DFT results

| Compound | Symmetry | Case | Functional | Remark | Highest zone-center phonon [cm-1] | expt. |
|---|---|---|---|---|---|---|
| VSbO5 | P4/nmm | - | BEEF-vdW | without LO-TO splitting | 1021 | - |
| TiLi2K2Se4 | C222 | applied [100]–[001] shear of +2.25% | DFT-PBEsol | without LO-TO splitting | 448 | - |
| SnSi3CGe3 | P3m1 | - | DFT-r2SCAN | without LO-TO splitting | 706 | - |
| Al4Co3Ru | P4/mmm | - | DFT-HSE06 | without LO-TO splitting | 451 | - |
| GeO2 | Ibam | at 6 GPa | DFT (LDA) | doubtful: it relaxed to a cell whose proportions differ from the given one's by over 8%; without LO-TO splitting | 798 | GeO2 (rutile, P42/mnm) at ambient pressure: highest zone-centre phonon 870 cm⁻¹ (single crystal, nonpolarized backscattering Raman) |
| PbGe3 | R3m | - | DFT-r2SCAN | without LO-TO splitting | 260 | - |
| ThLi2GeSe4 | P2/m | lattice parameters set to Li2ThSnSe4 values | DFT-PBEsol | without LO-TO splitting | 237 | - |
| HfTiSb | I4mm | - | MACE-MPA-0 (machine-learned potential) | without LO-TO splitting | 198 | - |
| Hf3Fe2Ni | P4/mmm | +3% uniaxial strain along [100], other dimensions held | DFT-PBEsol | without LO-TO splitting | 215 | - |
| hexagonal perovskite Ta4Ba5O15 | - | biaxially strained by +3% in the (0001) plane, cell otherwise fixed | DFT-PBEsol | without LO-TO splitting | 816 | - |
| Ag2Ba2SeTeCl2 | P4mm | - | DFT-PBEsol | without LO-TO splitting | 219 | - |
| AgCo3NbTa | R3m | lattice parameters set to TaNbCo3Cu values | DFT-HSE06 | without LO-TO splitting | 468 | - |
| Ba2Zn2SiSn | P-6m2 | - | vdW-DF | without LO-TO splitting | 214 | - |
| Sc4S4TeSe | C2/m | - | DFT-PBEsol | without LO-TO splitting | 337 | - |
| SnSc2SiO7 | Cm | - | DFT-r2SCAN | without LO-TO splitting | 1076 | - |
| AgAuZr2 | Pmmm | - | DFT-HSE06 | doubtful: it relaxed to a cell whose proportions differ from the given one's by over 8%; without LO-TO splitting | 193 | - |
| SnCdS2 | P63mc | - | r2SCAN+rVV10 | without LO-TO splitting | 328 | - |
| Ta4Se3S5 | P3m1 | - | HSE06+D3(BJ) | without LO-TO splitting | 385 | - |
| IrZrP | P-62m | - | PET-MAD-S 1.6 (machine-learned potential) | without LO-TO splitting | 359 | - |
| ZnLiCsF6 | P312 | - | DFT-r2SCAN | without LO-TO splitting | 485 | - |
| Al4PtRu3 | Pmmm | - | PET-OMat-S (machine-learned potential) | without LO-TO splitting | 342 | - |
| WRu3Si4 | R3 | +1.5% shear strain between [11-20] and [1-100] | DFT-PBEsol | without LO-TO splitting | 440 | - |
| ZnHgCdS3 | Imm2 | - | Stillinger-Weber (force field) | without LO-TO splitting | 442 | - |
| Cu4PtNb | F-43m | - | DFT-r2SCAN | without LO-TO splitting | 380 | - |
| Pt3Mn | Pm-3m | lattice parameters set to MnFe3 values | MACE-MPA-0 (machine-learned potential) | without LO-TO splitting | 362 | - |
| ScTe | P63/mmc | (0001)-plane biaxial strain: +0.8% | DFT-HSE06 | without LO-TO splitting | 223 | - |
| GaAlZnSe2STe | P1 | - | HISS | without LO-TO splitting | 417 | - |
| rock salt ScSe | Fm-3m | (001)-plane biaxial strain: -2% | DFT (LDA) | without LO-TO splitting | 290 | - |
| TiVSi2C4 | P3m1 | lattice parameters set to WTiSi2C4 values | DFT-PBEsol | without LO-TO splitting | 787 | - |
| Ba2P | I41/amd | - | DFT-PBEsol | without LO-TO splitting | 199 | - |
| HfTlKF6 | P312 | - | PET-MAD-S 1.6 (machine-learned potential) | without LO-TO splitting | 565 | - |
| Zn4SnSe4Te | R3m | - | rVV10 | without LO-TO splitting | 226 | - |